First-principles data

orthorhombic HfO6Pb2Ti (Pmm2), (001) biaxial strain, ε = +2.4%; PBEsol; theoretical smallest direct gap 2.365 eV
trigonal S4SnZr (P3m1); HSE06; theoretical smallest direct gap 2.429 eV
NaCuCl2 (P4/mmm); B3LYP; theoretical smallest direct gap 3.789 eV
NaRb3H4 (Pmmm), +1% uniaxial strain along [010], other dimensions held; PBE; theoretical smallest direct gap 2.386 eV
monoclinic H2Na2OSe (Pm), at 4 gigapascals; PBE; theoretical smallest direct gap 2.899 eV
KLaHfZrO6 (F-43m); WC; theoretical smallest direct gap 2.656 eV
tetragonal Ca2NbO6Sc (P4/mmm); HSE06; theoretical smallest direct gap 2.751 eV
trigonal As2CaCd2 (P-3m1), lattice parameters set to CaCd2Sb2 values; PBEsol0; theoretical smallest direct gap 0.845 eV
tetragonal Al2F9Ga (P4/mmm); HSE06@PBE; theoretical smallest direct gap 8.741 eV
monoclinic HfO8TiZr2 (P2), at 1.5 gigapascals; PBE; theoretical smallest direct gap 2.960 eV
rhombohedral CdInO4Sc (R3m), -3% biaxial (11-20) strain at constant perpendicular cell length; PBE; theoretical smallest direct gap 1.336 eV
Y2Ga2AlN5 (R-3m); PBEsol; theoretical smallest direct gap 1.449 eV
Mg3ZnO4 (Cmmm), -2.4% uniaxial strain along [010]; PBE+D3(BJ); theoretical smallest direct gap 3.223 eV
LiInSe2 (Pna21), -3% biaxial strain in the (010) plane; PBEsol; theoretical smallest direct gap 1.643 eV; vs lab value: unstrained LiInSe2 (Pna21): band gap = 2.86 eV
rhombohedral barium titanium oxide (R3m); revPBE; theoretical smallest direct gap 3.077 eV; vs lab value: BaTiO3 (tetragonal, P4mm): smallest direct gap = 3.05 eV (single crystal, 298 K, from k^2 extrapolation, optical absorption edge)
monoclinic GeO4Si (P2/c), (001) biaxial strain, ε = +1%; PBE; theoretical smallest direct gap 2.760 eV
BaPbZr2O6 (P4/mmm), -0.5% biaxial strain in the (001) plane; LDA; theoretical smallest direct gap 3.473 eV
Li2RbBiI6 (Fm-3m); PBE0; theoretical smallest direct gap 3.961 eV
2H-molybdenum ditelluride (P6_3/mmc), (0001) biaxial strain, ε = -1%; GW (G0W0@LDA); theoretical smallest direct gap 1.432 eV; vs lab value: unstrained MoTe2 (P63/mmc): smallest direct gap = 1.03 eV (room-temperature photoluminescence)
orthorhombic In2N3Sc (Cmc2_1), uniaxial [001] strain of -1%; LDA; theoretical smallest direct gap 1.659 eV
rhombohedral HfO6SnZn2 (R3), uniaxial [11-20] strain of -0.5%; HSE06@PBE; theoretical smallest direct gap 4.569 eV
monoclinic MgO8Ta2Zr (Cm); HSE06@PBE; theoretical smallest direct gap 5.225 eV
Cs2Pd2PtS4 (Fmmm); r2SCAN; theoretical smallest direct gap 1.569 eV
tetragonal GeSi2 (I-4m2); GW (G0W0@PBE); theoretical smallest direct gap 1.079 eV